Calculated properties

Q: What does GGA-PBE give for Cs₂LiSbI₅Br [No. 6]?
A: The computed electronic band gap is 0.0 eV.

Task: estimate the HSE06+D3(BJ) result for alpha-quartz SiO2 [P3121].
Answer: computed smallest valence-to-conduction band gap at the same k-point 7.972 eV
Measurements on SiO2 (P42/mnm) find an optical gap of 8.75 eV (single crystal, 290 K, optical absorption threshold).

Task: estimate the r²SCAN result for the (010) surface of PdNiGe [No. 38] (5.5-Å-thick slab) (remark: doubtful: it includes the strain energy of another functional's geometry).
Answer: E_surf 1.7 J m⁻²

Task: estimate the GGA-PBEsol result for Sc₃AlIn₂N₆ [No. 8] (remark: doubtful).
Answer: hole eff. mass (directional harmonic avg.) 0.483 m_0

Task: estimate the GGA-PBEsol result for the (010) surface of tin monosulfide [No. 62] (6.0-Å-thick slab).
Answer: E_surf 0.5 J m⁻²

Task: estimate the DFT-LDA result for CoAuCuIn [No. 216].
Answer: cell volume per atom 14 Å^3/atom

Q: What does PBE+D3 give for ordered KCl₀.₆Br₀.₄ [No. 166] (remark: doubtful: it includes the strain energy of another functional's geometry)?
A: The ΔE_f is -2.0 eV/atom.

Q: What does MACE-MPA-0 (machine-learned potential) give for Mg₂PbO₄ [No. 227]?
A: The cell volume per atom is 12 Å^3/atom.

Q: What does GGA-PBEsol give for the (112̄0) surface of ordered Ta₀.₅Nb₀.₅C [No. 187] (7.6-Å-thick slab)?
A: The work function is 3.9 eV.

Task: estimate the rev-vdW-DF2 result for a neutral Cr-on-Mo antisite defect (site 1 of 2) in Mo₃CrN₄ [No. 187] (pure-element reservoirs, 32-atom supercell) (remark: doubtful: it includes the strain energy of another functional's geometry).
Answer: formation energy E_f 0.0 eV

Task: estimate the rev-vdW-DF2 result for the (110) surface of MoGeSi [No. 107] (4.6-Å-thick slab) (remark: doubtful: it includes the strain energy of another functional's geometry).
Answer: E_surf 2.1 J m⁻²

Task: estimate the TPSS result for Co₂CuS₄ [No. 227] (remark: doubtful: it includes the strain energy of another functional's geometry).
Answer: ΔE_f -0.4 eV/atom

Q: What does HSE06@PBE give for the (112̄0) surface of Li₂NbBiO₆ [No. 148] (7.8-Å-thick slab)?
A: The computed smallest valence-to-conduction band gap at the same k-point is 2.583 eV.

Task: estimate the GGA-PBE result for BaSrTiVO₆ [No. 47] (remark: doubtful: the smearing may have much effect on the result).
Answer: largest single-site spin moment (m_max) 0.845 μB

Q: What does GGA-PBEsol give for a neutral Al vacancy in AgCuAl [Imm2] (27-atom cell, from the pure elements)?
A: The formation energy E_f is 1.3 eV.

Q: What does WC give for bismuth oxyselenide [No. 139]?
A: The computed smallest valence-to-conduction band gap at the same k-point is 1.444 eV.